DFT-LDA run on GaIr₅Ta₄ (C2/m, no. 12) finished: shear modulus = 107 GPa, Young's modulus = 288 GPa
r2SCAN meta-GGA run on RuSn4Te2 (P-3m1) finished: shear modulus = 12 GPa, Young's modulus = 31 GPa
r²SCAN+rVV10 run on PaO₄B (P-1, no. 2) finished: shear modulus = 32 GPa, Young's modulus = 88 GPa
r2SCAN meta-GGA run on Cd₂Cu₃Si (P4₁32, no. 213) finished: shear modulus = 47 GPa, Young's modulus = 125 GPa
DFT (PBEsol) run on KSc3O4 (R-3m) finished: shear modulus = 84 GPa, Young's modulus = 209 GPa
r²SCAN+U+rVV10 run on Ba₄Cu₃O₈ (Cmcm, no. 63) finished: shear modulus = 36 GPa, Young's modulus = 95 GPa
r²SCAN+U+rVV10 run on alpha-CoV2O6 (C2/m) finished: shear modulus = 52 GPa, Young's modulus = 134 GPa
r2SCAN meta-GGA run on Hf₈N (P-3m1, no. 164) finished: shear modulus = 77 GPa, Young's modulus = 192 GPa
r2SCAN meta-GGA run on Zr₅Au₂N₄ (P-3m1, no. 164) finished: shear modulus = 81 GPa, Young's modulus = 213 GPa
r2SCAN meta-GGA run on VTi₃O₆ (R3, no. 146) finished: shear modulus = 86 GPa, Young's modulus = 228 GPa
r2SCAN meta-GGA run on silver subfluoride (Ag₂F) (P-3m1, no. 164) finished: shear modulus = 22 GPa, Young's modulus = 61 GPa
r2SCAN meta-GGA run on Zn₂Be₂Ni₄Si (I4mm, no. 107) finished: shear modulus = 64 GPa, Young's modulus = 170 GPa
r2SCAN meta-GGA run on NdGeSbO₆ (P312, no. 149) finished: shear modulus = 74 GPa, Young's modulus = 193 GPa
r²SCAN+rVV10 run on LiZnBeAlSe4 (Pc) finished: shear modulus = 28 GPa, Young's modulus = 73 GPa
r2SCAN meta-GGA run on TlRh₂As₂ (P4/nmm, no. 129) finished: shear modulus = 12 GPa, Young's modulus = 34 GPa
r2SCAN meta-GGA run on Ni2B (Fddd) finished: shear modulus = 107 GPa, Young's modulus = 285 GPa
r²SCAN+rVV10 run on Mg₂BaLi₂Si₂ (R-3m, no. 166) finished: shear modulus = 35 GPa, Young's modulus = 83 GPa
r2SCAN meta-GGA run on Ta₁₀Mg₂₁N₃₀ (P-1, no. 2) finished: shear modulus = 139 GPa, Young's modulus = 330 GPa
r2SCAN meta-GGA run on ordered NaMgGa₀.₂₅Al₀.₇₅H₆ (P-31c, no. 163) finished: shear modulus = 20 GPa, Young's modulus = 49 GPa
r²SCAN+U run on CoBa₂SbO₆ (Amm2, no. 38) finished: shear modulus = 70 GPa, Young's modulus = 177 GPa
r²SCAN+rVV10 run on PbCdBr4 (P2/c) finished: shear modulus = 10 GPa, Young's modulus = 26 GPa
r2SCAN meta-GGA run on Al₄Ni₃Mn (Cmmm, no. 65) finished: shear modulus = 64 GPa, Young's modulus = 168 GPa
r²SCAN+rVV10 run on Lu2HfSnS6 (Fdd2) finished: shear modulus = 33 GPa, Young's modulus = 83 GPa
r2SCAN meta-GGA run on Zr2O3 (P-4m2) finished: shear modulus = 128 GPa, Young's modulus = 327 GPa
r²SCAN+rVV10 run on Y₃CsTe₄ (R-3m, no. 166) finished: shear modulus = 20 GPa, Young's modulus = 52 GPa
r2SCAN meta-GGA run on Pd₂Te₃ (R-3, no. 148) finished: shear modulus = 21 GPa, Young's modulus = 56 GPa
r2SCAN meta-GGA run on ordered In₀.₂Al₀.₈P (Cmc2₁, no. 36) finished: shear modulus = 46 GPa, Young's modulus = 118 GPa
r²SCAN+rVV10 run on LaBaTe₂ (R-3m, no. 166) finished: shear modulus = 24 GPa, Young's modulus = 61 GPa
r2SCAN meta-GGA run on Ni₁₆Mn₆Si₇ (Fm-3m, no. 225) finished: shear modulus = 93 GPa, Young's modulus = 238 GPa [measured: Young's modulus = 220 GPa (polycrystal, Berkovich nanoindentation)]
r²SCAN+rVV10 run on Zn₃Na₆Si₃Se₈S₄ (I-42m, no. 121) finished: shear modulus = 17 GPa, Young's modulus = 45 GPa
r2SCAN meta-GGA run on VCs₃O₄ (Pnma, no. 62) finished: shear modulus = 12 GPa, Young's modulus = 32 GPa
r2SCAN meta-GGA run on TaSr₂N₃ (Cmcm, no. 63) finished: shear modulus = 43 GPa, Young's modulus = 114 GPa